At the HSE06 level, the (100) facet of tetragonal TiTaSb (space group I4/mmm) (8.0 Å thick film) (remark: doubtful: it includes the strain energy of another functional's geometry) shows a surface energy of 1.78 J/m2.
At the HSE06 level, the (10-10) facet of hexagonal Sr₆RhGa₂ (space group P-62m) (15.3 Å thick film) shows a density of states within about 0.2 eV of the Fermi level of 0.652 states/eV per atom.
At the PBEsol level, the (100) facet of monoclinic Sb₆S₂Te₇ (space group C2/m) (8.3 Å thick film) shows a computed smallest direct gap of 0.590 eV.
According to r2SCAN, tetragonal WAlO₄ (space group I4₁/a) has a volume of 10.1 Å³/atom. As measured, WAlO4 (C2/m) has a volume of 9.78 Å³/atom (diffraction).
At the r2SCAN+SOC level, the (100) facet of tetragonal BaIrGe (space group P4/nmm) (6.3 Å thick film) shows a work function of 2.38 eV.
According to r2SCAN, a neutral Co vacancy in a sheet of CoPtSe4 (36-atom cell) has a density of states within about 0.4 eV of the Fermi level of 0.482 states/eV per atom.
At the r2SCAN level, La substituting for V in zircon-type ScVO4 (space group I41/amd) (25% La) shows a net spin moment of the cell of 2 μB and a largest spin moment on one atom of 0.853 μB.
According to mBEEF, the (010) facet of orthorhombic ZnSe (space group Pmmn) (18.4 Å thick film) has a computed band gap of 2.09 eV. As measured, bulk ZnSe (F-43m) has a band gap of 2.7 eV (bulk).
At the PBEsol level, a magnesium atom occupying an aluminum lattice site (MgAl) in tetragonal RuAl₂ (space group I4/mmm) (sublattice concentration 1/18) shows a substitution energy of 1.04 eV.
At the r2SCAN level, monoclinic Ca₃Pd₄Sn₂ (space group C2/m) (remark: doubtful) shows a density of states within about 0.4 eV of the Fermi level of 0.429 states/eV per atom.
At the revPBE0 level, an indium atom occupying a gallium lattice site (InGa) (site 4 of 4) in orthorhombic Ga₈P₇As (space group Fmm2) (sublattice concentration 1/24) shows a computed widest gap near the Fermi level of 2.989 eV and a computed gap between filled and empty levels of 2.989 eV.
According to WC, the (100) surface of Ta2NbWRu2 (space group Cmmm) (6.7 Å film) has a work function of 4.36 eV.
According to r2SCAN, a (100) thin film of Cd₂HgTe₃ (approximately 14 Å in thickness, {11-20}-oriented with respect to the parent hexagonal axes) has an electron affinity of 3.98 eV.
According to rMS-RPBEl, the (010) facet of orthorhombic Rb₂LiAs (space group Cmcm) (20.5 Å thick film) (remark: doubtful: it includes the strain energy of another functional's geometry) has a surface energy of 0.45 J/m2.
At the HISS level, a neutral selenium vacancy (VSe) (site 1 of 4) in trigonal Mn₃Se₄Te₂ (space group P3m1) (supercell of 36 atoms) (remark: doubtful: the k-mesh, or the interpolation on it, may be too coarse) shows a net spin moment of the cell of 38.77 μB.
According to PBEsol, TaMo15 (space group Pm-3m) has a density of states within about 0.4 eV of the Fermi level of 0.605 states/eV per atom.